Simulation summary

Within PBE+D3(BJ), a two-dimensional (2D) nanosheet of monoclinic WMo2ReS8 (Pm) (1-layer) is found to have a formation energy of -0.74 eV/atom.

Within DFT (PBEsol), monoclinic CoGe (C2/m) is found to have a formation energy of -0.29 eV/atom.

Within DFT (PBE), trigonal Pt2CuAl6 (P-3m1) is found to have a formation energy of -0.64 eV/atom.

cubic lithium aluminum hydride (LiAlH4) (P-43m) was studied in PET-MAD-S 1.6 (machine-learned potential), where its formation energy equals -0.11 eV/atom. When LiAlH4 (P21/c) is measured, the formation enthalpy is -116 kJ/mol, or -0.2 eV/atom.

Within DFT (PBE), rhombohedral K4ZnAsP (R3m) is found to have a formation energy of -0.44 eV/atom.

TiIrO4 (Cmmm) was studied in DFT (PBE) (remark: doubtful: it includes the strain energy of another functional's geometry), where its formation energy equals -1.86 eV/atom.

Within PET-MAD-S 1.6+D3(BJ) (machine-learned potential), orthorhombic KAgAlF5 (Pmmm) is found to have a formation energy of -3.02 eV/atom.

orthorhombic Fe5CoNi2 (Cmm2) was studied in DFT (PBEsol), where its formation energy equals 0.03 eV/atom.

monoclinic ordered Hf0.5Ti0.5SSe (Cm) was studied in r2SCAN+rVV10, where its formation energy equals -1.56 eV/atom.

Within MACE-MPA-0 (machine-learned potential), triclinic ordered Si0.5Ge0.5 (P1) is found to have a formation energy of 0.18 eV/atom.

orthorhombic MnCoPtNi (Imma) was studied in SevenNet-0 (machine-learned potential), where its formation energy equals -0.14 eV/atom.

Within PET-OMat-S (machine-learned potential), hexagonal NbVN2 (P-6m2) is found to have a formation energy of -1.02 eV/atom.

Within revPBE, thortveitite-type scandium disilicate (remark: doubtful: it includes the strain energy of another functional's geometry) is found to have a formation energy of -2.98 eV/atom.

triclinic ordered ScTa0.5Nb0.5O4 (P1) was studied in DFT (r2SCAN) (remark: doubtful: it includes the strain energy of another functional's geometry), where its formation energy equals -3.37 eV/atom.

Within DFT (PBEsol), monoclinic Fe3NiAu4 (P2/m) (remark: doubtful: it includes the strain energy of another functional's geometry) is found to have a formation energy of 0.20 eV/atom.

Within r2SCAN+D4, a two-dimensional (2D) nanosheet of monoclinic Bi2InSb3Te9 (Cm) (1-layer) (remark: doubtful: it includes the strain energy of another functional's geometry) is found to have a formation energy of -0.17 eV/atom.

Within DFT-LDA, a two-dimensional (2D) nanosheet of BiSbSeTe2 (remark: doubtful: it includes the strain energy of another functional's geometry) is found to have a formation energy of -0.15 eV/atom.

Sr2ZrTiO6 (I4/m) was studied in MACE-MPA-0 (machine-learned potential), where its formation energy equals -3.33 eV/atom.

triclinic ordered Si2.25Ge0.75N4 (P1) was studied in DFT (PBE) (remark: doubtful: it includes the strain energy of another functional's geometry), where its formation energy equals -0.82 eV/atom.

rhombohedral YLuScAlO6 (R3) was studied in MACE-MPA-0 (machine-learned potential), where its formation energy equals -3.51 eV/atom.

Within DFT (r2SCAN), GeSi3 (P3m1) (remark: doubtful: it includes the strain energy of another functional's geometry) is found to have a formation energy of 0.03 eV/atom.

hexagonal iron palladium (FePd) (P6_3/mmc) was studied in SevenNet-0 (machine-learned potential), where its formation energy equals -0.06 eV/atom.

Within DFT (PBEsol), CdIn2Se4 (I-42m) is found to have a formation energy of -0.53 eV/atom.

Within DFT (PBE), paraelectric lithium tantalate is found to have a formation energy of -2.69 eV/atom. As measured, LiTaO3 (rhombohedral, R3c) has a formation enthalpy of -1416 kJ/mol, or -2.935 eV/atom (powder, 298 K, oxide melt solution calorimetry with thermochemical cycle).